Crystal & Symmetry & Case & Functional & Formation energy [eV per atom] & experimental value \\
\hline
TlSbO₃ & #182 & - & r²SCAN+rVV10 & -1.43 & - \\
Pb₂MoO₄ & #14 & - & r²SCAN+U & -1.58 & - \\
SiAs₂O₇ & #176 & - & HSE06 & -1.62 & - \\
TiNb4WSn2 & P-4m2 & - & r2SCAN & -0.16 & - \\
Y₃C₂ & #164 & - & r2SCAN & -0.42 & - \\
AgGeSbO₅ & #33 & - & r²SCAN+rVV10 & -1.40 & - \\
LuHfVB₆ & #55 & - & HSE06 & -0.90 & - \\
MnNb₃Se₆ & #182 & - & r2SCAN & -1.05 & - \\
TiAl₃ & #139 & - & r2SCAN & -0.44 & TiAl3 (DO22, I4/mmm): formation enthalpy = -146.4 kJ/mol (298 K) \\
Cd₂In₄Sn₂AsP₇ & #8 & - & r²SCAN+rVV10 & -0.24 & - \\
Ac₄SbS₃ & #12 & - & r2SCAN & -2.07 & - \\
Bi₇ScMo₆O₃₀ & #148 & - & r²SCAN+U & -1.84 & - \\
Ag₂BeGeS₄ & #82 & - & r2SCAN & -0.53 & - \\
Ba4Pb2Ti4SnNb4O24 & P-42m & - & r2SCAN & -2.91 & - \\
Bi₃O₄F₂ & #136 & - & r²SCAN+rVV10 & -1.54 & - \\
GdAgTi₂O₆ & #26 & - & r2SCAN & -3.00 & - \\
Cu2MnS2 & C2 & - & r2SCAN & -0.56 & - \\
MoZn₇ & #225 & - & r2SCAN & -0.01 & - \\
BaHfSe₃ & #61 & - & r2SCAN & -1.90 & - \\
CuAlO₂ & #33 & - & r²SCAN+U & -2.23 & - \\
Cs₆HgTl₆Ge₆ & #148 & - & PBEsol & -0.11 & - \\
Ti₃Cr₄C₇ & #166 & - & PBEsol & -0.42 & - \\
P-AuBr & - & - & HSEsol & -0.14 & formation enthalpy = -14 kJ/mol, or -0.07255 eV/atom (powder, 298.15 K, evaluated thermochemical table) \\
SnTaS₂ & #194 & - & r2SCAN & -0.94 & - \\
altaite (PbTe) & - & treated as non-magnetic & r²SCAN+rVV10 & -0.49 & PbTe (cubic, Fm-3m): formation enthalpy = -68.6 kJ/mol (298 K) \\
MgRhBi & #139 & - & r²SCAN+rVV10 & -0.41 & - \\
Mg₂IrAs & #216 & - & r²SCAN+rVV10 & -0.17 & - \\
MgZn₂O₃ & #160 & - & r2SCAN & -2.04 & - \\
GeSiTe3 & C2 & - & HSE06 & -0.09 & - \\
MoO₂ & #157 & - & HSE06 & -1.74 & MoO2 (P21/c): formation enthalpy = -588.9 kJ/mol (298 K) \\
Ag₄CdP₁₂ & #60 & - & r2SCAN & -0.07 & - \\
LaYTi₂O₅S₂ & #129 & - & r2SCAN & -3.19 & - \\